Computed values

Compound	Symmetry	Case	measured	Method	Remark	Theoretical energy band gap [eV]
Mg3PN	Pm-3m	-	-	DFT-HSE06	-	2.5
B10 Ir1 La2	Pbam	-	-	DFT-r2SCAN	-	0.0
Au2 Mg1 S4 Sn1	P-4	-	-	DFT-r2SCAN	-	2.6
Ag3 As1 O4	P-3m1	permittivity: HSE06	Ag3 As1 O4 (P-43n): band gap = 1.6 eV (powder)	an optimally tuned hybrid with spin-orbit coupling and HSE06's permittivity	-	2.4
Gd3 O7 Re1	Cmcm	-	-	DFT-HSE06	-	1.6
Gd3 In1 O6	R-3	-	-	DFT-HSE06	-	5.0
Zr3WN6	Cmc21	-	-	an optimally tuned hybrid with spin-orbit coupling	-	2.4
cubic antiperovskite Sr3PN	-	-	-	r2SCAN+rVV10	-	0.8
Ac1 O4 Ta1	I4_1/a	-	-	DFT-HSE06	-	6.6
CoTeO3	Pnma	-	-	DFT-HSE06	-	3.9
Ba3 Ca1 F2 N2	Cm	-	-	DFT-HSE06	-	2.3
SrI2	Pnma	-	-	DFT-HSE06	-	4.8
pyrochlore Y2Hf2O7	-	-	-	DFT-HSE06	-	4.8
α-BeH2	Ibam	no spin	-	r2SCAN+rVV10	-	5.9
Ge4 Mn4 Nd1 Sm1	P4/mmm	-	-	DFT-r2SCAN	4f levels left out	0.0
Ag1 Ga5 S8	P-42m	-	-	DFT-HSE06	-	2.3